Computed values

At the r²SCAN level, the Ca$_{2}$RuZn$_{6}$ (0001) surface (space group No. 164) (11.6-Å-thick slab) shows a WF of 3.8 eV. At the r²SCAN level, SrCaIn2Al2Te8 (space group P422, #89) shows a calculated E$_{gap}$ of 1.0 eV. According to r²SCAN, TiPd12Sn3 (space group P4/mmm) has a cell length a of 3.976 Å and a c of 15.89 Å. At the SOGGA level, cadmium at the gallium position (site 1 of 3) in Ga$_{3}$AlP$_{2}$Sb$_{2}$ (space group No. 160) (substituted fraction x = 1/12) shows an average DOS within approximately ±0.4 eV of the Fermi level of 0.121 states/eV per atom. At the HSE06 level, SrPS$_{3}$ (space group No. 14) shows a cell length a of 6.756 Å, a unit-cell parameter b of 7.647 Å and a c of 11.45 Å. In experiments on it, a = 6.643, b = 7.557, c = 11.397 Å (on the paper's own axes). According to r²SCAN, a thin (010)-oriented layer of Ag$_{2}$AlF$_{5}$ (ca. 14 Å thick, in the ordered crystal's own setting, outermost F sites occupied by H) has an ionization potential (IP) of 6.0 eV. At the r²SCAN level, Ti$_{3}$Ta$_{3}$Ge$_{4}$ (space group No. 38) shows a calculated E$_{gap}$ of 0.0 eV. At the PBEsol+DMFT level, IrCo$_{3}$Si$_{2}$ (space group No. 26) shows a maximum long-time d-shell magnetic moment in the paramagnetic phase of 0.415 Bohr magnetons and a largest instantaneous d-shell magnetic moment of 1.444 Bohr magnetons.